{"compound": "tetragonal Ga4Al2P3Sb3", "space_group": "P-4m2", "system": "P-4m2 atomic arrangement with 44% mixed pairs", "method": "PBE+D3(BJ)", "computed E_g^dir [eV]": 0.293}
{"compound": "rhombohedral Al2InGaO6 (aluminum indium gallium oxide)", "space_group": "R3", "system": "-0.8% axial strain in the [11-20] direction", "method": "HSE06@PBE", "computed E_g^dir [eV]": 4.813}
{"compound": "trigonal ordered MoSe0.5Te1.5", "space_group": "P3m1", "system": "+1% biaxial strain parallel to (0001), zero out-of-plane strain", "method": "TASK", "computed E_g^dir [eV]": 0.745}
{"compound": "monoclinic Mg2CdCaS4 (magnesium cadmium calcium sulfide)", "space_group": "Cm", "method": "SCAN", "computed E_g^dir [eV]": 3.045}
{"compound": "Al2TaNbO8", "space_group": "Cm", "system": "-0.75% biaxial strain in the (001) plane", "method": "PBE", "computed E_g^dir [eV]": 3.874}
{"compound": "tetragonal Tl12NFBr8", "space_group": "P4/m", "system": "[001]–[100] shear strain: +3%", "method": "HSE06@PBE", "computed E_g^dir [eV]": 1.692}
{"compound": "high-temperature clinoenstatite (magnesium metasilicate)", "space_group": "C2/c", "system": "+0.5% isotropic strain within the (010) plane", "method": "HSE06@PBE", "computed E_g^dir [eV]": 6.529, "measured": "unstrained MgSiO3 (enstatite, Pbca): band gap 8.8 eV (300 K, normal-incidence specular reflectance)"}
{"compound": "PtZrTiS6", "system": "sheet, on the lattice of HfZrTiS6", "method": "HSE03", "computed E_g^dir [eV]": 1.920}
{"compound": "gallium phosphide", "system": "sheet", "method": "PBEsol", "computed E_g^dir [eV]": 2.055}
{"compound": "gallium(II) sulfide", "system": "sheet, uniaxial strain ε_yy = +3%, y in-plane and ⊥ shortest lattice vector", "method": "PBE0@PBE", "computed E_g^dir [eV]": 3.729}
{"compound": "orthorhombic AlGa2N3 (aluminum gallium nitride)", "space_group": "Imm2", "method": "PBE0@PBE", "computed E_g^dir [eV]": 4.424, "measured": "AlGa2N3 (alloy, P63mc): band gap 4.09 eV (film, photoluminescence peak)"}
{"compound": "tetragonal niobium nitride", "space_group": "I4_1md", "system": "+1% isotropic strain within the (100) plane", "method": "PBE", "computed E_g^dir [eV]": 0.616}
{"compound": "tetragonal ordered Hf0.5Zr0.5O2", "space_group": "P-4m2", "system": "[001]–[110] shear strain: +2.4%", "method": "HSE06@PBE", "computed E_g^dir [eV]": 6.411}
{"compound": "orthorhombic ZrSSe", "space_group": "Imma", "system": "cell parameters taken from SnSSe", "method": "PBEsol", "remark": "doubtful: the gap is so narrow that the bands may be crossed or inverted", "computed E_g^dir [eV]": 0.077}
{"compound": "Mg2PBr", "system": "sheet", "method": "HSE06", "computed E_g^dir [eV]": 1.525}
{"compound": "GaB3N3As", "space_group": "Pmm2", "method": "MS2", "computed E_g^dir [eV]": 1.345}
{"compound": "YScNb2O8", "space_group": "P1", "system": "-1.5% uniaxial strain along [010], other dimensions held", "method": "GW (G0W0@PBEsol)", "computed E_g^dir [eV]": 4.371}
{"compound": "cubic RbPbI3", "space_group": "Pm-3m", "method": "GW (G0W0@PBE)", "computed E_g^dir [eV]": 1.930}
{"compound": "Al2PSb", "space_group": "P-4m2", "method": "PBEsol", "computed E_g^dir [eV]": 0.548}
{"compound": "orthorhombic ordered W0.25Mo0.75S2", "space_group": "Pmm2", "system": "+1.2% isotropic strain within the (010) plane", "method": "HSE06@PBE", "computed E_g^dir [eV]": 1.987}
{"compound": "Sr2CaMoO6", "space_group": "Fm-3m", "method": "PBE0@PBE", "computed E_g^dir [eV]": 4.611, "measured": "Sr2CaMoO6 (P21/c): band gap 2.7 eV (powder, diffuse reflectance)"}
{"compound": "trigonal ordered Ga0.5Sc0.5N", "space_group": "P3m1", "method": "HSE06", "computed E_g^dir [eV]": 3.431}
{"compound": "trigonal In2AlAsSb2", "space_group": "P3m1", "system": "+2% isotropic strain within the (0001) plane", "method": "HSE06", "remark": "doubtful: the gap is so narrow that the bands may be crossed or inverted", "computed E_g^dir [eV]": 0.137}
{"compound": "CuZn2InSe4", "space_group": "I-42m", "system": "at 1 GPa", "method": "LDA", "remark": "doubtful: the gap is so narrow that the bands may be crossed or inverted", "computed E_g^dir [eV]": 0.069}